CdSnSeTe, 2D slab, in-plane strain: +1%, biaxial; DFT-PBEsol; theoretical energy band gap: 0.32 eV
Ti2Si2MoC5 (space group #156), ordered P3m1 structure with 0% unlike-atom pairs; vdW-DF3-opt1 (remark: doubtful: it includes the strain energy of another functional's geometry); relative energy taking the P3m1 atomic ordering with 25% unlike-species pairs as zero: 29.01 meV atom⁻¹
NaScAsH (space group P63mc), on the lattice of NaAlAsH; MACE-MPA-0 (machine-learned potential); GH: 12.45 GPa; modulus of elasticity (Hill average): 34.64 GPa; elastic tensor component C11: 66.01 GPa; elastic tensor component C12: 48.55 GPa; elastic tensor component C13: 48.05 GPa; elastic tensor component C33: 58.98 GPa
Sc3InAlN5 (space group #160); DFT-r2SCAN; electron effective mass: 0.50 m0
Ti2NbTe4 (space group #12); DFT-PBEsol; volume: 23.0 A^3/atom
B2Al4Sb3As3 (space group #156); DFT-r2SCAN; mass density: 4.428 g/cm³; ⟨dNN⟩: 2.345 angstrom; lattice parameter a: 3.949 angstrom; unit-cell parameter c: 19.98 angstrom; ⟨d⟩ from the B site to its 4 NNs: 2.332 angstrom
RbKS5 (space group #8); DFT-r2SCAN; vt (polycrystal): 1.357 km s⁻¹; θD from the mean sound velocity: 143.4 K
Cd3ZnSeTe3 (space group #156); DFT-PBEsol; volume: 31.2 A^3/atom
KV2S2O (space group #123); r²SCAN+D3(BJ)-ATM; total magnetic moment per atom: 0.00 μB per atom
CaLaIrZn (space group #38), ε_[001] = -0.75%, uniaxial; DFT-HSE06; theoretical energy band gap: 0.00 eV
LaFeGa3 (space group #107); PET-OMat-S (machine-learned potential) (remark: doubtful: it relaxed to a cell whose proportions differ from the given one's by over 8%); volume: 19.6 A^3/atom
Ni4Au2Ag3 (space group C2/m), on the lattice of Pd4Au2Ag3; DFT-r2SCAN; ⟨dNN⟩: 2.673 angstrom; ⟨d⟩ from the Ni site to its 12 NNs: 2.837 angstrom
Ti2ZnGa3 (space group #65), ε_[100] = -1.5%, uniaxial; DFT (LDA); density of states N(E) averaged over approximately EF ± 0.2 eV: 0.459 states/eV per atom
NbAl4 (space group #87); optB88-vdW; frequency of the lowest Γ-point optical mode (negative values denote imaginary frequencies): 177.0 cm-1
PbH3Cl (space group #36); DFT (LDA); directionally averaged hole effective mass (harmonic mean): 1.648 m0
La2AgPtGa4Al8 (space group #139); AM05; density of states N(E) averaged over approximately EF ± 0.4 eV: 0.259 states/eV per atom
Sn3Cl4Br2 (space group #164); DFT (LDA) (remark: doubtful: it includes the strain energy of another functional's geometry); ΔEf: -1.08 eV/atom
ErV2 (space group P6/mmm); DFT-PBEsol; vt (polycrystal): 1.917 km s⁻¹; θD from the mean sound velocity: 249.5 K
naphthalene (C10H8); r²SCAN+D3(BJ); b: 5.871 angstrom; unit-cell parameter c: 7.978 angstrom; mass density: 1.291 g/cm³; ⟨dNN⟩: 1.120 angstrom; conventional unit-cell parameter β: 114.3 °; vs experiment: b = 5.933 Å (5 K, diffraction, on the paper's own axes)
Ba2IrAu (space group R3m), +2.4% biaxial strain in the (0001) plane, other dimensions held; DFT-PBEsol; theoretical energy band gap: 0.00 eV
SiP2O6F2 (space group P-3), -0.75% biaxial strain in the (0001) plane; rev-vdW-DF2; volume: 11.5 A^3/atom
Y3ScGa4O12 (space group Pm); DFT-PBEsol (remark: without LO-TO splitting); top zone-centre optical mode: 657 cm-1
Os4Ni5 (space group #139); DFT-PBEsol; ΔEf: 0.15 eV/atom
AlSn2TaO6 (space group #225), cell parameters taken from ScSn2TaO6; HSE06+BSE; power reflection coefficient at 589 nm: 23.17 %; n(589 nm): 2.856